Computed values

formula, space group, system, theory, result, experiment
Cu2SrNaP2, P6_3/mmc, -, r²SCAN, magnetization M 0.0 μ_B/atom, -
Tc2MnSrO6, Pmc2_1, -, r²SCAN+U, cell volume per atom 12 A^3/atom, -
V2BrCl3, R-3m, -, HSE, theoretical energy band gap 4.1 eV, -
Ni2H, P-3m1, -, r²SCAN, cell volume per atom 8 A^3/atom, -
NaZn2InS4, R-3m, -, r²SCAN, ion-clamped dielectric constant (r²SCAN) 5.37, -
LiPF6, R3, -, r²SCAN, ρ_calc 3.04 g cm⁻³; decomposition energy (negative if stable) 11 meV atom⁻¹; atomisation energy per atom 4.23 eV per atom, LiPF6 (R-3): density = 2.84 g/cm³
NaSiBO4, I-4, no spin, r²SCAN, formation enthalpy -2.7 eV per atom, -
Mg8Dy, I4/mmm, -, GGA-PBE, ρ_calc 2.75 g cm⁻³; decomposition energy (negative if stable) 3 meV atom⁻¹; electronic density of states at the Fermi level N(E_F) 0.42 per eV per atom, -
Cs2CuAlCl6, I-42m, -, r²SCAN+rVV10, cell volume per atom 35 A^3/atom, -
TlSbSe2, Amm2, -, r²SCAN+rVV10, magnetization M 0.0 μ_B/atom, -
FeMnF6, C2/c, transition: Néel, r²SCAN+U fit to orders, T_N^MF (total-energy mapping) 246 K; paramagnetic Curie temperature θ_p by total-energy mapping of magnetic orders -182 K, -
Ca2ZnSi3, P6/mmm, -, r²SCAN, magnetization M 0.0 μ_B/atom, -
Ni2OCN2, P-6m2, -, "PET-OMat, harmonic (on a structure that the potential relaxed and DFT didn't)", "frequency of the softest zone-centre optic mode with a machine-learning interatomic potential (negative when imaginary) 73 1/cm; ML-potential frequency of the top Gamma-point phonon excluding the LO shift 2171 1/cm; phonon ω_min over cell-doubling q (ML potential, < 0 if imaginary) 34 1/cm; wavenumber of the largest imaginary mode from a machine-learned force field (written as negative, 0 if absent) 0 1/cm; highest phonon frequency from a machine-learned interatomic potential 2252 1/cm; average phonon frequency from a machine-learning interatomic potential 471 1/cm", -
AuAgF7, Imma, -, GGA-PBE, "maximum local moment m_max 0.23 μB; J_s 0.00 T; lowest energy among non-FM spin configurations, referenced to FM -11 meV per magnetic atom", -
RuGdSi2, P2_1/m, -, r²SCAN, cell volume per atom 18 A^3/atom, -
Ta3Cs2I6Cl3, C2/m, -, rev-vdW-DF2, magnetization M 0.0 μ_B/atom, -
C40 CrSi2, -, -, GGA-PBE, bulk modulus 196 GPa, bulk modulus = 172 GPa (single crystal)
PtNiCl6, R3, -, r²SCAN+rVV10, bulk modulus 24 GPa, -
ReMoO6, P4/nmm, -, r²SCAN+U, ρ_calc 5.82 g cm⁻³; decomposition energy (negative if stable) 20 meV atom⁻¹; electronic density of states at the Fermi level N(E_F) 0.18 per eV per atom, -
InBaLiAs2, I-4m2, -, r²SCAN, formation enthalpy -1.0 eV per atom, -
Pb7Tl2S10, R3m, -, r²SCAN, cell volume per atom 27 A^3/atom, -
RbGe2Br3Cl2, Ama2, -, r²SCAN+rVV10, theoretical energy band gap 2.8 eV, -
KBaOs2O6, Fm-3m, -, r²SCAN, theoretical energy band gap 0.0 eV, -
Mn2NiLiO6, C2/m, -, r²SCAN, magnetization M 0.0 μ_B/atom, -